Simulation summary

GGA-PBEsol gives zinc-blende gallium(III) antimonide an arithmetic mean of the Voigt and Reuss shear moduli of 31.01 GPa, a Young's modulus (Voigt–Reuss–Hill average) of 77.47 GPa, a c11 of 80.71 GPa, a c12 of 36.84 GPa, a c44 of 39.10 GPa and an isotropic Poisson ratio (VRH) of 0.249. As measured, it has a shear modulus of 35.4 GPa (zincblende, isotropic polycrystal average), a Young's modulus of 85 GPa (polycrystal, 298 K), a C11 of 88.5 GPa (ZnS type, single crystal, adiabatic), a C12 of 40.33 GPa (cubic, single crystal, 298 K), a C44 of 43.22 GPa (single crystal, 300 K) and a Poisson's ratio of 0.3 (sphalerite).

GGA-PBEsol predicts that ordered Sn0.25Si0.75 (space group P3m1, #156) ((0001) in-plane biaxial strain of -2.4%) has an arithmetic mean of the Voigt and Reuss shear moduli of 38.91 GPa, a Young's modulus (Voigt–Reuss–Hill average) of 101.4 GPa, a c11 of 138.6 GPa, a c12 of 68.86 GPa, a c13 of 44.85 GPa and a c33 of 177.3 GPa.

GGA-PBEsol predicts that ordered ZnS0.5Te0.5 (space group P3m1, #156) has an arithmetic mean of the Voigt and Reuss shear moduli of 26.69 GPa, a Young's modulus (Voigt–Reuss–Hill average) of 69.81 GPa, a c11 of 97.44 GPa, a c12 of 43.68 GPa and a c13 of 35.74 GPa.

PET-OMAD-S (machine-learned potential) gives Lu3TiH8 (space group Pm-3m, #221) an arithmetic mean of the Voigt and Reuss shear moduli of 66.92 GPa, a Young's modulus (Voigt–Reuss–Hill average) of 176.0 GPa, a highest Γ-point phonon frequency of the simulation cell of 1304 cm^-1, a mixing enthalpy with respect to Fm-3m LuH2 and Fm-3m TiH2 of 45.33 meV/atom, an isotropic Poisson ratio (VRH) of 0.315 and a longitudinal wave speed c_L in a polycrystal of 5.320 km s⁻¹.

GGA-PBEsol predicts that Hf2SiGeS2 (space group P-4m2, #115) has an arithmetic mean of the Voigt and Reuss shear moduli of 98.00 GPa, a Young's modulus (Voigt–Reuss–Hill average) of 239.7 GPa, a highest Γ-point phonon frequency of the simulation cell of 371.6 cm^-1, a mixing enthalpy with respect to P4/nmm HfSiS and P4/nmm HfGeS of 3.411 meV/atom, an isotropic Poisson ratio (VRH) of 0.223 and a longitudinal wave speed c_L in a polycrystal of 5.601 km s⁻¹.

GGA-PBEsol predicts that NaCl-type potassium hydride has an arithmetic mean of the Voigt and Reuss shear moduli of 11.13 GPa, a Young's modulus (Voigt–Reuss–Hill average) of 26.70 GPa, a c11 of 32.12 GPa, a c12 of 6.13 GPa, a c44 of 10.04 GPa and an isotropic Poisson ratio (VRH) of 0.199.

PET-OMAD-S (machine-learned potential) predicts that ordered Ga0.5Al0.5Sb (space group R-3m, #166) has an arithmetic mean of the Voigt and Reuss shear moduli of 18.98 GPa, a Young's modulus (Voigt–Reuss–Hill average) of 51.51 GPa, a c11 of 85.35 GPa, a c12 of 38.86 GPa, a c13 of 55.16 GPa and a c33 of 71.16 GPa.

PET-OMAD-S (machine-learned potential) predicts that Ga2BP3 (space group P3m1, #156) has an arithmetic mean of the Voigt and Reuss shear moduli of 57.49 GPa, a Young's modulus (Voigt–Reuss–Hill average) of 144.1 GPa, a c11 of 170.5 GPa, a c12 of 58.25 GPa, a c13 of 50.67 GPa and a c33 of 221.4 GPa.

PET-OMat-S (machine-learned potential) gives NbRuRhCu (space group P4mm) an arithmetic mean of the Voigt and Reuss shear moduli of 71.17 GPa, a Young's modulus (Voigt–Reuss–Hill average) of 191.8 GPa, a c11 of 264.8 GPa, a c12 of 207.8 GPa, a c13 of 148.4 GPa and a c33 of 346.2 GPa.

PET-OMat-S (machine-learned potential) predicts that InVNAs (space group R3m) has an arithmetic mean of the Voigt and Reuss shear moduli of 8.68 GPa, a Young's modulus (Voigt–Reuss–Hill average) of 24.31 GPa, a c11 of 72.70 GPa, a c12 of 32.86 GPa, a c13 of 17.43 GPa and a c33 of 82.64 GPa.

PET-OMAD-S (machine-learned potential) gives CsCl-type LuHg an arithmetic mean of the Voigt and Reuss shear moduli of 28.50 GPa, a Young's modulus (Voigt–Reuss–Hill average) of 75.92 GPa, a c11 of 100.6 GPa, a c12 of 62.76 GPa, a c44 of 37.53 GPa and an isotropic Poisson ratio (VRH) of 0.332.

GGA-PBEsol predicts that YScIn2N4 (space group P4mm) has an arithmetic mean of the Voigt and Reuss shear moduli of 109.5 GPa, a Young's modulus (Voigt–Reuss–Hill average) of 272.7 GPa, a c11 of 329.4 GPa, a c12 of 73.83 GPa and a c13 of 126.4 GPa.

PET-OMat-S (machine-learned potential) gives MoVC (space group P3m1, #156) (constrained to the TaVC lattice) an arithmetic mean of the Voigt and Reuss shear moduli of 95.83 GPa, a Young's modulus (Voigt–Reuss–Hill average) of 242.4 GPa, a c11 of 373.6 GPa, a c12 of 89.92 GPa, a c13 of 88.52 GPa and a c33 of 278.6 GPa.

PET-OMAD-S (machine-learned potential) predicts that ZrPt2Si2 (space group I4/mmm, #139) has an arithmetic mean of the Voigt and Reuss shear moduli of 55.45 GPa, a Young's modulus (Voigt–Reuss–Hill average) of 151.4 GPa, a c11 of 245.4 GPa, a c12 of 130.8 GPa, a c13 of 162.3 GPa and a c33 of 310.4 GPa.

GGA-PBEsol gives BaAlSiH (space group P3m1, #156) an arithmetic mean of the Voigt and Reuss shear moduli of 41.38 GPa, a Young's modulus (Voigt–Reuss–Hill average) of 98.70 GPa, a c11 of 136.5 GPa, a c12 of 33.46 GPa, a c13 of 27.49 GPa and a c33 of 64.14 GPa.

PET-OMAD-S+D3(BJ) (machine-learned potential) gives YSc2AlN4 (space group Cmmm, #65) an arithmetic mean of the Voigt and Reuss shear moduli of 137.0 GPa, a Young's modulus (Voigt–Reuss–Hill average) of 337.5 GPa, an isotropic Poisson ratio (VRH) of 0.232, a longitudinal wave speed c_L in a polycrystal of 8.890 km s⁻¹, a transverse acoustic velocity v_T in polycrystalline form of 5.254 km s⁻¹ and a Θ_D (elastic) of 780.4 K.

GGA-PBEsol gives GaBP2 (space group P3m1, #156) an arithmetic mean of the Voigt and Reuss shear moduli of 81.76 GPa, a Young's modulus (Voigt–Reuss–Hill average) of 197.1 GPa, a c11 of 218.0 GPa, a c12 of 51.92 GPa and a c13 of 40.64 GPa.

PET-OMAD-S (machine-learned potential) gives Ga4P3As (space group P-4m2) an arithmetic mean of the Voigt and Reuss shear moduli of 43.30 GPa, a Young's modulus (Voigt–Reuss–Hill average) of 108.8 GPa, a c11 of 140.4 GPa, a c12 of 27.82 GPa, a c13 of 54.79 GPa and a c33 of 113.5 GPa.

PET-OMat-S (machine-learned potential) predicts that HfVMoC2 (space group R3m, #160) has an arithmetic mean of the Voigt and Reuss shear moduli of 116.1 GPa, a Young's modulus (Voigt–Reuss–Hill average) of 296.2 GPa, a c11 of 403.3 GPa, a c12 of 109.0 GPa, a c13 of 138.9 GPa and a c33 of 398.4 GPa.

GGA-PBE gives B3 zinc monoxide (under 6 GPa pressure) an arithmetic mean of the Voigt and Reuss shear moduli of 35.63 GPa, a Young's modulus (Voigt–Reuss–Hill average) of 99.29 GPa, a c11 of 177.0 GPa, a c12 of 144.2 GPa and a c44 of 59.54 GPa. In experiments on ZnO (P63mc) at ambient pressure, the shear modulus is 44.2 GPa and the Young's modulus is 123.6 GPa (single crystal, 298 K).

Stillinger-Weber (force field) predicts that zinc-blende CdS (space group F-43m) has an arithmetic mean of the Voigt and Reuss shear moduli of 41.66 GPa, a Young's modulus (Voigt–Reuss–Hill average) of 101.8 GPa, a c11 of 108.0 GPa, a c12 of 37.56 GPa, a c44 of 46.58 GPa and an isotropic Poisson ratio (VRH) of 0.222. In the lab, CdS (P63mc) shows a Young's modulus of 45 GPa. In the lab, CdS (hexagonal, P63mc) shows a shear modulus of 15 GPa (293 K, polycrystal average from single-crystal data) and a Poisson's ratio of 0.38 (polycrystal, 293 K).

PET-OMAD-S (machine-learned potential) gives Ru3Ni (space group P-6m2, #187) an arithmetic mean of the Voigt and Reuss shear moduli of 142.9 GPa, a Young's modulus (Voigt–Reuss–Hill average) of 368.2 GPa, a c11 of 507.4 GPa, a c12 of 187.8 GPa, a c13 of 176.5 GPa and a c33 of 514.3 GPa.

PET-OMAD-S (machine-learned potential) gives B1 baria an arithmetic mean of the Voigt and Reuss shear moduli of 38.11 GPa, a Young's modulus (Voigt–Reuss–Hill average) of 97.31 GPa, a c11 of 132.6 GPa, a c12 of 42.67 GPa, a c44 of 34.13 GPa and an isotropic Poisson ratio (VRH) of 0.277. In the lab, it shows a shear modulus of 35.55 GPa (rock salt, single crystal, 298 K, Hill average from single-crystal constants, ultrasonic pulse), a C11 of 126 GPa, a C12 of 48.1 GPa (single crystal, 293 K, ultrasonic), a C44 of 33.68 GPa (rock salt, 298 K) and a Poisson's ratio of 0.297 (isotropic average of measured elastic constants).

GGA-PBEsol predicts that zircon-type ScAsO4 (space group I41/amd) has an arithmetic mean of the Voigt and Reuss shear moduli of 71.97 GPa, a Young's modulus (Voigt–Reuss–Hill average) of 187.2 GPa, a c11 of 255.8 GPa, a c12 of 60.00 GPa and a c13 of 114.5 GPa.

GGA-PBEsol gives zinc-blende AlAs (space group F-43m) (-0.75% biaxial strain in the (110) plane) an arithmetic mean of the Voigt and Reuss shear moduli of 39.66 GPa, a Young's modulus (Voigt–Reuss–Hill average) of 101.2 GPa, an E_strained − E_unstrained of 1.226 meV/atom, an average in-plane normal stress (+ tensile, − compressive) of -1.122 GPa and an isotropic Poisson ratio (VRH) of 0.276. In the lab, unstrained AlAs (F-43m) shows a shear modulus of 44 GPa and a Young's modulus of 116 GPa. In the lab, unstrained AlAs (zincblende, F-43m) shows a Poisson's ratio of 0.3.

PET-OMAD-S (machine-learned potential) predicts that Al2S3 (space group Cc) has an arithmetic mean of the Voigt and Reuss shear moduli of 26.73 GPa, a Young's modulus (Voigt–Reuss–Hill average) of 63.58 GPa, an isotropic Poisson ratio (VRH) of 0.189, a longitudinal wave speed c_L in a polycrystal of 5.448 km s⁻¹, a transverse acoustic velocity v_T in polycrystalline form of 3.373 km s⁻¹ and a Θ_D (elastic) of 399.9 K.

PET-OMAD-S (machine-learned potential) gives ordered Ga0.5Al0.5N (space group R3m, #160) an arithmetic mean of the Voigt and Reuss shear moduli of 107.3 GPa, a Young's modulus (Voigt–Reuss–Hill average) of 270.5 GPa, a c11 of 361.5 GPa, a c12 of 116.8 GPa, a c13 of 85.98 GPa and a c33 of 391.9 GPa.

PET-OMAD-S (machine-learned potential) predicts that fcc elemental lead has an arithmetic mean of the Voigt and Reuss shear moduli of 8.08 GPa, a Young's modulus (Voigt–Reuss–Hill average) of 22.67 GPa, a c11 of 44.46 GPa, a c12 of 36.15 GPa, a c44 of 12.58 GPa and an isotropic Poisson ratio (VRH) of 0.403. Measurements on it find a shear modulus of 5.4 GPa (approximate), a Young's modulus of 16 GPa, a C11 of 49.5 GPa (fcc, single crystal, 298 K), a C12 of 40.9 GPa (single crystal, 293 K, adiabatic, vibrating rod resonance), a C44 of 14 GPa (fcc, single crystal) and a Poisson's ratio of 0.45 (approximate).

PET-OMAD-S (machine-learned potential) predicts that ordered Cs0.75Rb0.25F (space group Pm-3m, #221) has an arithmetic mean of the Voigt and Reuss shear moduli of 11.72 GPa, a Young's modulus (Voigt–Reuss–Hill average) of 30.30 GPa, a highest Γ-point phonon frequency of the simulation cell of 148.3 cm^-1, a mixing enthalpy with respect to Fm-3m CsF and Fm-3m RbF of 8.827 meV/atom, an isotropic Poisson ratio (VRH) of 0.292 and a longitudinal wave speed c_L in a polycrystal of 2.952 km s⁻¹.

GGA-PBEsol predicts that antiperovskite Sr3NSb (space group Pm-3m) (+0.8% biaxial strain in the (111) plane) has an arithmetic mean of the Voigt and Reuss shear moduli of 40.41 GPa, a Young's modulus (Voigt–Reuss–Hill average) of 94.62 GPa, an E_strained − E_unstrained of 1.155 meV/atom, an average in-plane normal stress (+ tensile, − compressive) of 0.896 GPa and an isotropic Poisson ratio (VRH) of 0.171.

GGA-PBEsol gives antifluorite disodium selenide (space group Fm-3m, #225) ((110) in-plane biaxial strain of +1%) an arithmetic mean of the Voigt and Reuss shear moduli of 14.96 GPa, a Young's modulus (Voigt–Reuss–Hill average) of 37.09 GPa, an E_strained − E_unstrained of 0.793 meV/atom, an average in-plane normal stress (+ tensile, − compressive) of 0.491 GPa and an isotropic Poisson ratio (VRH) of 0.240.

PBEsol+D3 gives 3R-copper aluminum dioxide an arithmetic mean of the Voigt and Reuss shear moduli of 72.34 GPa, a Young's modulus (Voigt–Reuss–Hill average) of 192.1 GPa, a c11 of 319.0 GPa, a c12 of 76.59 GPa and a c13 of 87.76 GPa.